Calculations on Ti2PdNiSi4 [Pm, no. 6] (uniaxial strain ∥ [010]: -2.4%) with HSE yield a calculated energy gap of 0.00 eV.

Calculations on CuAsN2 [Fdd2, no. 43] (I-4 configuration) with r²SCAN (remark: doubtful: the gap is so narrow that the bands may be crossed or inverted) yield a calculated energy gap of 0.11 eV.

In experiments on unstrained WP2 (Cmc21), the band gap is 0 eV (a metal, no gap). Calculations on WP2 [Cmc21] (+6.75% shear strain between [001] and [100]) with HSEsol yield a calculated energy gap of 0.00 eV.

Calculations on Zr8In4Cd3Ga [I4/mmm] (-1.5% uniaxial strain along [001]) with r²SCAN yield a calculated energy gap of 0.00 eV.

With CAM-B3LYP, we obtain for C10H10F6IN2P [C2/m, no. 12] ((100)-plane biaxial strain: -1.5%) a calculated energy gap of 7.79 eV.

Calculations on BiSb3S3Te3 [Imm2, no. 44] (pressurized to 6 GPa) with GGA-PBEsol yield a calculated energy gap of 0.00 eV.

Calculations on LiAu2 [Fd-3m] (on the lattice of LiPt2) with HSE yield a calculated energy gap of 0.00 eV.

Calculations on SrLa2Se2F4 [I4/mmm, no. 139] (with the lattice vectors of SrLa2S2F4) with HSE yield a calculated energy gap of 2.06 eV.